Crystal  Symmetry  Case  Functional  Remark  Result  experiment
AgZnGaS₃  Cm  -  r²SCAN+rVV10  -  lattice thermal conductivity along the a axis at room temperature from the Boltzmann transport equation with r2SCAN 2.51 W/(m K); r2SCAN lattice thermal conductivity κ_L in the b direction at room temperature from the phonon Boltzmann equation 3.61 W/(m K); lattice thermal conductivity along the c axis at room temperature (BTE, r2SCAN) 2.54 W/(m K); thermal-conductivity-weighted median phonon mean free path at room temperature from r2SCAN BTE calculations 60.6 nm; isotopically pure average lattice thermal conductivity at room temperature (r2SCAN, BTE) 2.98 W/(m K); four-phonon scattering fraction for heat-carrying modes at room temperature from the Boltzmann transport equation with r2SCAN 28.0 %  -
Mg3ZnS4  P-43m  -  HSE06, without spin-orbit coupling  -  theoretical photodiode E_g 4.10 eV  -
Cu₂Mg(PO₄)₂  P1  -  hybrid DFT (HSE06)  -  phonon MFP at 50% of cumulative κ_L at room temperature from the HSE06 Boltzmann transport equation 49.0 nm; proportion of heat-carrying phonon scattering due to 4-phonon interactions at room temperature (Peierls-Boltzmann equation, HSE06 hybrid functional) 9.2 %  -
MgHfN₂  R3̄m  bands: hse06, direction: fastest, kelvin: 300, field: 300, length: 50  ensemble Monte Carlo (on r²SCAN's valleys corrected by HSE06)  -  electron v_d,max 2.12 10⁷ cm/s; E-field to attain 90% of max. electron velocity 340 kV/cm; electron peak-velocity field 520 kV/cm; (v_peak − v_d(2E_peak))/v_peak for electrons 22 %; drift velocity of electrons in an electric field of 300 kV/cm 1.82 10⁷ cm/s; average energy per electron in an electric field of 300 kV/cm 0.126 eV  -
WCoB  Pnma  -  DFT (r2SCAN)  -  bulk modulus B 357 GPa  -
ZnIn₅S₈  F4̄3m  -  DFT (r2SCAN)  -  calculated density 4.68 g/cm^3; ΔE vs. competing phases 44 meV/atom; cohesion energy 3.40 eV/atom; total density of states (TDOS) at E_F 0.20 per eV per atom  -
Ni4GaGe3  Pmc21  -  DFT (r2SCAN)  -  formation energy -0.28 eV/atom  -
10H-silicon carbide  P3m1  -  DFT (r2SCAN)  -  formation energy -0.29 eV/atom  SiC (phase not stated): formation enthalpy -65.3 kJ/mol (298 K, marked uncertain)
ZnAlPS  Pmm2  -  DFT (r2SCAN)  -  calculated density 3.23 g/cm^3; cohesion energy 3.68 eV/atom  -
Tl₆Si₂O₇  P3̄  (101̄0) facet  DFT (r2SCAN)  -  valence band maximum below the vacuum level 4.43 eV  -
BaCu₂SnS₄ (copper barium tin sulfide)  P3₁21  temperature: 900, bands: hse06, carriers: holes, doping: 19  AMSET without the carriers' screening of phonons (r²SCAN's bands fitted to HSE06's, with spin-orbit coupling)  -  p-type Seebeck coefficient S (10¹⁹ cm⁻³, 900 K, AMSET) 476 μV K⁻¹; AMSET power factor S²σ at optimal hole doping at 900 K 5.5 μW/(cm K²); peak thermoelectric power factor (PF) for holes along the most favorable axis calculated with AMSET at 900 K 6.6 μW/(cm K²); best-to-worst-axis S²σ ratio at 900 K from AMSET, at the hole concentration that maximises the best-axis S²σ 1.9; peak p-type ZT at 900 K with an assumed lattice thermal conductivity 0.42  -
Nb₂Cr₂C₃  C2/m  (201) facet, NSP calculation  DFT (PBEsol)  -  work function 4.02 eV  -
Al₄B₆O₁₅  R3  -  DFT (r2SCAN)  -  lattice thermal conductivity along the a axis at room temperature from the Boltzmann transport equation with r2SCAN 10.62 W/(m K); r2SCAN lattice thermal conductivity κ_L in the b direction at room temperature from the phonon Boltzmann equation 10.62 W/(m K); lattice thermal conductivity along the c axis at room temperature (BTE, r2SCAN) 23.90 W/(m K); thermal-conductivity-weighted median phonon mean free path at room temperature from r2SCAN BTE calculations 82.8 nm; isotopically pure average lattice thermal conductivity at room temperature (r2SCAN, BTE) 15.11 W/(m K); four-phonon scattering fraction for heat-carrying modes at room temperature from the Boltzmann transport equation with r2SCAN 5.8 %  -
LaCuSe₂  P2₁/c  -  an optimally tuned hybrid with spin-orbit coupling  -  theoretical band gap 1.93 eV  -
Li₄V₇O₁₂  P2₁  -  r²SCAN+U  the magnetic order is undecided  magnetization M 0.00 μB per atom  -
Nd₃Cu₃Sb₄  I4̄3d  -  r²SCAN+rVV10  -  calculated density 8.08 g/cm^3; ΔE vs. competing phases -10 meV/atom  -
BaLa₈Ir₅  C2/m  -  DFT (r2SCAN)  the magnetic order is undecided  largest local moment 0.09 μ_B; magnetisation μ_0M 0.01 T; magnitude of the spin polarisation P at the Fermi energy 0.00 %  -
X1-lutetium orthosilicate  -  -  DFT (r2SCAN)  -  magnetization M 0.00 μB per atom  -
Mg3Pt2Hg  P4/mmm  -  DFT (r2SCAN)  -  theoretical band gap 0.00 eV  -
LiMo2O4  Imma  -  r²SCAN+U with independent particles and r²SCAN+U's gap  -  spread in the absorption edge across light polarizations 0.15 eV; high-frequency dielectric constant ε_∞ in the independent-particle approximation 5.30; abs. coeff. (589 nm) 7.07 per μm; photovoltaic efficiency limit for an absorber thickness of 50 nm 12.8 %  -
Cd₂MnSnO₆  R3  -  hybrid DFT (HSE06)  -  theoretical smallest direct gap 3.57 eV; theoretical E_gap with SO coupling 3.50 eV  -
Tb3Co7Be2  R-3m  -  DFT (r2SCAN)  -  calculated density 8.97 g/cm^3; ΔE vs. competing phases 15 meV/atom; total density of states (TDOS) at E_F 0.62 per eV per atom  -
AgZnInTe₃  Cm  -  DFT (r2SCAN)  -  lattice thermal conductivity along the a axis at room temperature from the Boltzmann transport equation with r2SCAN 2.46 W/(m K); r2SCAN lattice thermal conductivity κ_L in the b direction at room temperature from the phonon Boltzmann equation 2.84 W/(m K); lattice thermal conductivity along the c axis at room temperature (BTE, r2SCAN) 2.28 W/(m K); thermal-conductivity-weighted median phonon mean free path at room temperature from r2SCAN BTE calculations 107.7 nm; isotopically pure average lattice thermal conductivity at room temperature (r2SCAN, BTE) 2.56 W/(m K); four-phonon scattering fraction for heat-carrying modes at room temperature from the Boltzmann transport equation with r2SCAN 25.5 %  -
LiLa3MnO7  P21/m  -  DFT (r2SCAN)  -  bulk modulus B 128 GPa  -
Li₂Sr₃Nb₄O₁₃  I4/mmm  -  DFT (r2SCAN)  -  charge-current spin polarization P_j (majority spin positive) 0.00 %; minimum directional plasma frequency 0.09 eV; maximum plasma frequency over all directions 3.61 eV; resistivity–MFP product 30.0 10⁻¹⁶ Ω m²; ρ_0λ along the optimal transport axis 20.0 10⁻¹⁶ Ω m²; rms electron velocity at the Fermi level 5.12 10⁵ m/s  -
SrCa₂Zn₂  Cmmm  -  DFT (r2SCAN)  -  phonon-limited resistivity at room temperature along the most conductive direction (r2SCAN, with any spin-orbit correction) 13.33 uOhm cm  -
Y₂O₂(O₂)  C2/m  -  r²SCAN+rVV10  -  calculated density 5.26 g/cm^3; ΔE vs. competing phases -17 meV/atom; cohesion energy 6.64 eV/atom  -
Rb2Ta3Br9  C2/m  -  r²SCAN with independent particles and HSE06's gap  -  spread in the absorption edge across light polarizations 0.02 eV; high-frequency dielectric constant ε_∞ in the independent-particle approximation 5.04; photovoltaic efficiency limit for an absorber thickness of 500 nm 12.3 %; abs. coeff. (589 nm) 41.84 per μm  -
stillwellite-type barium borophosphate  -  -  r²SCAN+rVV10  -  shear modulus G 48 GPa; Young's modulus E 124 GPa  -
InGa₇N₈  Cm  -  r²SCAN's bands fitted to HSE06's (with spin-orbit coupling)  -  band gap used in the calculation (HSE06 with spin-orbit coupling) 2.67 eV  -
Bi₄O₇  P1̄  -  r²SCAN+rVV10  -  calculated density 9.30 g/cm^3; ΔE vs. competing phases -10 meV/atom; cohesion energy 3.97 eV/atom  -
roquesite (copper indium sulfide)  -  -  an optimally tuned hybrid with spin-orbit coupling  -  theoretical band gap 1.29 eV  band gap 1.5 eV (optical absorption and thermoreflectance)